How well do first-principles methods describe Eu2GeSe4 (P21)?

Density
- calculated, r2SCAN meta-GGA: 5.87 g/cm³
- calculated, r2SCAN+rVV10: 6.03 g/cm³
- experiment: 5.86 g/cm³ (α, monoclinic, powder, 296 K, calculated from X-ray cell)

Volume
- calculated, r2SCAN meta-GGA: 28 Å³/atom
- calculated, PBE+U: 29.38 Å³/atom
- calculated, r2SCAN+rVV10: 27.22 Å³/atom
- experiment: 28.02 Å³/atom (diffraction)